{"formula": "tetragonal Ga2NiCo", "sg": "#123", "case": "1 + 1 superlattice", "xc": "HSE06", "calculated band gap [eV]": 0.00}
{"formula": "4H-ZnS", "sg": "#186", "xc": "r²SCAN", "volume [Å³/atom]": 19.6, "observed": "volume = 19.81 Å³/atom (4-layer polytype, diffraction)"}
{"formula": "Pd2AuZn", "sg": "P4/mmm", "xc": "HSE06", "formation energy [eV/atom]": -0.46}
{"formula": "tetragonal RhIr2Co2", "sg": "#85", "case": "2 + 2 superlattice", "xc": "PBEsol", "volume [Å³/atom]": 12.6}
{"formula": "trigonal MnCuNaTe2", "sg": "#156", "xc": "vdW-DF-C09", "magnetic moment [μB/atom]": 1.00}
{"formula": "InGaP2", "sg": "Cmmm", "case": "1 + 1 superlattice", "xc": "mBJ", "calculated band gap [eV]": 1.96, "observed": "InGaP2 (phase not stated): band gap = 1.83 eV (p-type layer in tandem cell)"}
{"formula": "monoclinic MoVB3", "sg": "#12", "case": "2 + 2 superlattice", "xc": "r²SCAN", "density [g/cm³]": 6.763, "mean distance to the nearest neighbour [Å]": 1.960, "lattice constant a [Å]": 18.74, "lattice constant b [Å]": 3.100, "lattice constant c [Å]": 6.063, "β of the conventional cell [°]": 90.09}
{"formula": "alpha-AuTi", "xc": "RPA@r2SCAN", "formation energy [eV/atom]": -0.45}
{"formula": "tetragonal GaNi2SrSi", "sg": "#129", "xc": "SevenNet-0 (machine-learned potential)", "volume [Å³/atom]": 17.2}
{"formula": "HfTiNi3CuGa2", "sg": "P3m1", "case": "1 + 1 superlattice", "xc": "r²SCAN", "calculated band gap [eV]": 0.00}
{"formula": "tetragonal Ga2TiCd", "sg": "#123", "xc": "HSE06", "formation energy [eV/atom]": -0.24}
{"formula": "Ta2Mo3W3", "sg": "Pmmm", "case": "1 + 1 superlattice", "xc": "r²SCAN", "volume [Å³/atom]": 16.2}
{"formula": "orthorhombic PbInPt5Cu5", "sg": "#47", "case": "1 + 1 superlattice", "xc": "r²SCAN", "volume [Å³/atom]": 14.8}
{"formula": "monoclinic Nb4Se3S3", "sg": "#6", "case": "1 + 1 superlattice", "xc": "r²SCAN", "remark": "doubtful: the cell's symmetry or starting geometry may have kept it from a lower structure", "density of states within about 0.4 eV of the Fermi level [states/eV per atom]": 0.462}
{"formula": "orthorhombic Pd2Ti2SiGe", "sg": "#31", "xc": "SevenNet-l3i5 (machine-learned potential)", "formation energy [eV/atom]": -0.79}
{"formula": "Nb2Al3Pt3", "sg": "Pmmm", "case": "1 + 1 superlattice", "xc": "PBEsol", "density of states within about 0.4 eV of the Fermi level [states/eV per atom]": 0.712}